Calculated properties

Calculations on rhombohedral Rb3NbSeTe3 (R3m, rhombohedral) with TASK yield a calculated energy band gap of 2.0 eV. With r²SCAN+SOC, we obtain for AgBiTe (C2/c) an orientationally averaged effective hole mass (harmonic average) of 0.617 m0. Calculations on YF3 (P63/mmc) with DFT (PBEsol) yield a V/N of 11 Å^3/atom. Measurements on YF3 (Pnma) find a volume of 11.95 Å³/atom (diffraction). With DFT-LDA, we obtain for A15 V3Ir a V/N of 13 Å^3/atom. As measured, it has a volume of 13.70 Å³/atom (diffraction). With DFT (r2SCAN), we obtain for tetragonal SmMn2Sn2 (I4/mmm, tetragonal) a formation energy from the elements of -0.4 eV atom⁻¹. With DFT (r2SCAN), we obtain for orthorhombic Ba2CdS3 (Pnma, orthorhombic) ([100]–[001] shear strain: +5.4%) an E(ε) − E(0) of 6.511 meV atom⁻¹ and a stress in shear of 1.346 GPa. With r²SCAN+rVV10, we obtain for trigonal BaIrSiO6 (P312, trigonal) an electronic DOS in a window of about ±0.2 eV centered on the Fermi energy of 0.185 states/eV per atom, a spin polarization near EF of 64.88 % and a largest on-site spin moment of 1.532 μB. With DFT (PBEsol), we obtain for monoclinic SrMg3Ge8O20 (Pm, monoclinic) a CBM effective mass of 0.30 m0. Calculations on orthorhombic VPdAu (Pmmm, orthorhombic) (uniaxial strain ∥ [001]: +2%) with hybrid DFT (HSE06) yield an electronic DOS in a window of about ±0.2 eV centered on the Fermi energy of 0.395 states/eV per atom. Calculations on wurtsalt ZnZrN2 with DFT (PBEsol) yield an orientationally averaged effective hole mass (harmonic average) of 0.456 m0, a VRH shear modulus G of 85.80 GPa, an E_VRH of 224.3 GPa, a C11 of 365.3 GPa and a C12 of 132.6 GPa. Calculations on rhombohedral Y3SbO6 (R-3, rhombohedral) with vdW-DF2 yield a CBM effective mass of 3.32 m0. With PET-OMat-S (machine-learned potential), we obtain for monoclinic In3GaS4Te2 (Cm, monoclinic) a formation energy from the elements of -0.4 eV atom⁻¹. Calculations on Au4Ag3CdIn (P-1) (P-1 order with 67% unlike pairs) with HSEsol yield a calculated energy band gap of 0.0 eV. Calculations on tetragonal BaCaSn2O6 (P4/mmm, tetragonal) with DFT (r2SCAN) yield a V/N of 14 Å^3/atom. With hybrid DFT (HSE06), we obtain for tetragonal Ti4Ru2NiAl9 (P4mm, tetragonal) a calculated energy band gap of 0.0 eV. Calculations on YIn3AlN5 (Imm2) (on the lattice of ScIn3AlN5) with mTASK yield a CBM effective mass of 0.18 m0. With rVV10, we obtain for monoclinic C2N4O4S3 (C2/c, monoclinic) a CBM effective mass of 2.88 m0. With SevenNet-l3i5 (machine-learned potential), we obtain for tetragonal Li4MnPd5 (P4/mmm, tetragonal) (remark: not the ground state; without LO-TO splitting) a highest optical phonon frequency at Γ of 438 cm⁻¹. Calculations on tetragonal Ti5WFe4 (P4/mmm, tetragonal) (pressurized to 4 GPa) with r²SCAN+SOC yield a V/N of 13 Å^3/atom. With DFT (r2SCAN), we obtain for tetragonal Nb3Ta5 (P4/mmm, tetragonal) (remark: doubtful: two programs disagree under PBEsol) a real refractive index (589 nm) of 2.244 and a k at 589 nm of 2.274. Calculations on Ge5S4Se (I4/m) with PET-OMat-S (machine-learned potential) yield a V/N of 21 Å^3/atom. Calculations on YSc2Ga2N5 (R3m) with DFT (PBEsol) yield an orientationally averaged effective hole mass (harmonic average) of 0.521 m0. With hybrid DFT (HSE06), we obtain for trigonal MnRe2O8 (P-3m1, trigonal) ((0001) biaxial strain, ε = +1%) (remark: not the ground state) a largest on-site spin moment of 4.372 μB. Calculations on tetragonal CrPt7 (I4/mmm, tetragonal) (uniaxial strain ∥ [001]: +3%) with DFT (r2SCAN) (remark: doubtful) yield an E(ε) − E(0) of 8.165 meV atom⁻¹.